First-principles data

r²SCAN gives CsRhS2 [R3m, #160] a calculated direct gap Eg,dir of 1.537 eV. GGA-PBEsol predicts that WMo2CrC4 [Cm, #8] has a cell volume per atom of 9.7 Å³ per atom. r²SCAN gives CaAgBi2 [P4/nmm, #129] (remark: without LO-TO splitting) a highest phonon wavenumber at q = 0 (without LO–TO splitting) of 156 cm-1. r2SCAN+D3(BJ) gives Te [C2/c] a density of 5.425 g/cm³, a mean nearest-neighbor separation of 2.756 angstrom, a cell length a of 22.07 angstrom, a b-axis length of 11.58 angstrom, a unit cell dimension c of 9.895 angstrom and a lattice angle β of the conventional cell of 98.74 degrees. In the lab, Te (hexagonal-rhombohedral, metallic, P3121) shows a density of 6.24 g/cm³. GGA-PBEsol predicts that KB2BiO6 [R-3] has a cell volume per atom of 13.5 Å³ per atom. MACE-MPA-0 (machine-learned potential) gives Ta11Cr [Cmmm, #65] (remark: without LO-TO splitting) a highest phonon wavenumber at q = 0 (without LO–TO splitting) of 187 cm-1. GGA-PBEsol gives Sc2NiB4 [Ibam] a cell volume per atom of 12.3 Å³ per atom. PBEsol+DMFT predicts that Ba4NiSbO8 [Cmmm, #65] has a calculated bandgap energy of 0.29 eV. LDA predicts that Sr6CTeCl6 [P4/mmm, #123] has a cell volume per atom of 29.2 Å³ per atom. r2SCAN+rVV10 gives Na2InNiF8 [P2/m, #10] (on the lattice of Ag2InNiF8) a net spin moment of 0.08 μB/atom. MS0 gives AgBiTe2 [R-3m] (started as R-3m) a cell volume per atom of 28.3 Å³ per atom. In experiments on AgBiTe2 (P-3m1), the volume is 29.89 Å³/atom (diffraction). OFR2 gives InGeP [P63mc] a D(E) averaged from about 0.2 eV below to about 0.2 eV above EF of 0.414 states/eV per atom. r2SCAN+D3(BJ) predicts that α-N [Pa-3, #205] (at 1.5 GPa) (remark: doubtful: the pseudopotential, basis or grid may have caused an error) has a calculated bandgap energy of 7.34 eV. Experiment gives N2 (Pa-3) an optical gap of 8.5 eV (film, 6 K, VUV absorption). optB88-vdW gives YRu12B6 [R-3m, #166] a D(E) averaged from about 0.4 eV below to about 0.4 eV above EF of 0.721 states/eV per atom. GGA-PBEsol gives LaGa2 [Fd-3m, #227] an enthalpy of formation of -0.63 eV/atom. Experiment gives LaGa2 (P6/mmm) a formation enthalpy of -208 kJ/mol (give or take 0.025, by direct synthesis calorimetry). r²SCAN predicts that Bi2SbS2 [C2/m] (+1.5% biaxial strain in the (001) plane) has a calculated direct gap Eg,dir of 0.651 eV. r²SCAN predicts that LaSc2Si4 [Immm, #71] has a cell length a of 3.833 angstrom, a b-axis length of 4.224 angstrom, a unit cell dimension c of 16.99 angstrom, a density of 4.119 g/cm³, a mean nearest-neighbor separation of 2.593 angstrom and a shortest bond length from Sc to its first coordination sphere of 2.729 angstrom. GGA-PBEsol predicts that CrCoPt6 [P4mm, #99] has a bulk modulus B of 261 GPa. PET-OMat-S (machine-learned potential) predicts that WTeO6 [P6/mmm, #191] (remark: without LO-TO splitting) has a highest phonon wavenumber at q = 0 (without LO–TO splitting) of 1000 cm-1. SOGGA11 predicts that MgIn2ZnSn2 [Ibam, #72] has a D(E) averaged from about 0.4 eV below to about 0.4 eV above EF of 0.369 states/eV per atom. LDA predicts that KGaGeO4 [C2, #5] has an electron effective mass of 0.47 m_e. HSE06 gives Cr4HfSe8 [P-3m1] a calculated bandgap energy of 0.00 eV. GGA-PBEsol gives Ca2Nb2O7 [C2/m, #12] (+2% biaxial strain in the (001) plane, other dimensions held) an energy relative to the unstrained structure of 7.509 meV atom⁻¹ and a ⟨σ∥⟩ (tension positive) of 3.946 GPa. r2SCAN+D3(BJ) predicts that PF3 [Ama2, #40] has a cell volume per atom of 16.3 Å³ per atom. LDA predicts that HgMg3Se2Te2 [R3m] has an electron effective mass of 0.10 m_e. rMS-RPBEl predicts that Au3InSbBi [P21/m] has a D(E) averaged from about 0.4 eV below to about 0.4 eV above EF of 0.382 states/eV per atom. PET-OMat-S+D3(BJ) (machine-learned potential) predicts that CdZnSe2 [P3m1] (-2.4% biaxial strain in the (0001) plane) (remark: without LO-TO splitting) has a highest phonon wavenumber at q = 0 (without LO–TO splitting) of 217 cm-1. GGA-PBEsol gives Co2NiRuAl4 [Pmm2, #25] a bulk modulus B of 194 GPa. SevenNet-0 (machine-learned potential) gives V4Fe4Zn3Cu [I4mm, #107] an elastic stiffness constant C44 of 40.18 GPa, a νH of 0.400, a longitudinal sound speed in the polycrystalline material of 5.510 km/s, a vt (polycrystal) of 2.250 km/s and a Debye temperature ΘD from the average sound velocity of 325.4 K. HSE06 gives Sr2AuP [R3m, #160] an elastic stiffness constant C33 of 46.95 GPa, an elastic stiffness constant C44 of 12.91 GPa, a νH of 0.279, a longitudinal sound speed in the polycrystalline material of 3.139 km/s, a vt (polycrystal) of 1.738 km/s and a Debye temperature ΘD from the average sound velocity of 180.7 K. GGA-PBEsol gives BaVMnP2 [I-4m2] (-0.75% biaxial strain in the (001) plane) (remark: doubtful) a net spin moment of 0.25 μB/atom. WC gives SnGePb8 [Imm2] an enthalpy of formation of 0.30 eV/atom.